According to HSE06, Ag6GeSO8 in I4_1/amd, tetragonal ((001) plane strained biaxially by -0.5%) has a calculated band gap of 0.8 eV.

At the HLE17 level, CdMg4S3Te2 in Imm2, orthorhombic shows a calculated smallest direct gap of 2.398 eV.

According to r2SCAN+D3(BJ), C4H9NO2Se in P-1, triclinic (uniaxially strained by -0.5% along [010]) has a longest distance from Se to its first shell of neighbours of 1.468 Å and a mean transverse strain of 0.181 %.

At the PBEsol level, La2Cu2S5 in P42/m shows a density of states within about 0.4 eV of the Fermi level of 0.322 states/eV per atom, a shear modulus (Hill average) of 23.53 GPa, a Young's modulus (Hill average) of 63.85 GPa, an elastic constant C11 of 103.4 GPa, an elastic constant C12 of 56.01 GPa and an elastic constant C13 of 53.67 GPa.

At the EAM (force field) level, Fe2Co2Cu5Au3 in Cm, monoclinic shows a volume of 13 Å³/atom.

According to r2SCAN, KCaSbBr2Cl4 in C2, monoclinic has a volume of 33 Å³/atom.

At the LDA level, InNi2Al in P4/mmm shows a formation energy of -0.4 eV/atom.

According to r2SCAN, NbNi2 in Fd-3m (-0.8% biaxial strain in the (001) plane) has a calculated band gap of 0.0 eV.

According to WC, Ti3Cu in Pm-3m has a density of states within about 0.2 eV of the Fermi level of 1.730 states/eV per atom and a mean Fermi velocity of 1.600 10⁵ m/s.

At the PBEsol level, In6N5As in P31m, trigonal shows an elastic constant C44 of 38.95 GPa, a Poisson's ratio (Hill average) of 0.326, a Vickers hardness (empirical estimate) of 6.823 GPa, a longitudinal speed of sound in a polycrystal of 5.097 km/s, a transverse speed of sound in a polycrystal of 2.590 km/s and an elastic Debye temperature of 335.2 K.

According to r2SCAN, Sr4Bi2O in I4/mmm, tetragonal has a density of 5.866 g/cm³, a mean distance to the nearest neighbour of 2.889 Å, a lattice constant a of 5.030 Å, a lattice constant c of 17.55 Å and a mean distance from the Sr site to its first shell of neighbours of 2.654 Å. In experiments on it, a = 4.995 Å (single crystal, 298 K, single-crystal X-ray diffraction).

At the TM level, L12 FePd3 shows a calculated band gap of 0.0 eV. In the lab, it shows a band gap of 0 eV (a metal, no gap).

According to GFN1-xTB (tight binding), Si2C3 in C2/m (-1% uniaxial strain along [100]) has a hole mass (harmonic mean over directions) of 0.789 m_e, an energy relative to the unstrained cell of 1.021 meV/atom and a uniaxial stress, positive in tension of -3.234 GPa.

At the HSE06 level, CdPb4S3Se2 in I4/mmm, tetragonal shows a lattice constant a of 4.267 Å, a lattice constant c of 29.67 Å, a density of 7.351 g/cm³ and a mean distance to the nearest neighbour of 2.765 Å.

At the PBEsol level, TiRu3 in Pm-3m shows a bulk modulus of 274 GPa.

At the SCAN level, Mg2SnZnO4 in P2/m, monoclinic shows a volume of 11 Å³/atom.